{"formula": "orthorhombic Nb4Ru", "sg": "Fmmm", "xc": "r2SCAN", "V/N [Å³/atom]": 17.1}
{"formula": "rhombohedral HfIn3Sc3Se8", "sg": "R-3m", "xc": "r2SCAN", "V/N [Å³/atom]": 26.7}
{"formula": "monoclinic Ca2LaNbO6", "sg": "C2/m", "xc": "PBEsol", "V/N [Å³/atom]": 14.0}
{"formula": "rhombohedral ordered Ge0.25Si0.75", "sg": "R-3", "xc": "PBEsol", "V/N [Å³/atom]": 18.6}
{"formula": "monoclinic AlGa3N2P2", "sg": "Cm", "xc": "HSE06", "V/N [Å³/atom]": 15.2}
{"formula": "Li2CdThTe4", "sg": "P2/m", "xc": "PBEsol", "V/N [Å³/atom]": 27.8}
{"formula": "trigonal CoIrO6Y", "sg": "P312", "xc": "PBEsol", "remark": "not the ground state", "V/N [Å³/atom]": 11.5}
{"formula": "tetragonal BaN2Ti", "sg": "P4/nmm", "xc": "TPSS", "V/N [Å³/atom]": 16.0}
{"formula": "BeZnGe2Bi4", "sg": "I-4", "xc": "PBEsol", "V/N [Å³/atom]": 29.4}
{"formula": "rhombohedral PtTe", "sg": "R-3m", "case": "-2.4% uniaxial strain along [1-100]", "experiment": "unstrained PtTe (R-3m): volume = 22.65 Å³/atom (diffraction)", "xc": "r²SCAN+D3(BJ)", "V/N [Å³/atom]": 22.7}
{"formula": "tetragonal AgGa2In3S4Se4", "sg": "P-4", "xc": "PET-OMat-S (machine-learned potential)", "V/N [Å³/atom]": 26.7}
{"formula": "gamma-InSe", "sg": "R3m", "xc": "r²SCAN+D3(BJ)", "V/N [Å³/atom]": 29.6}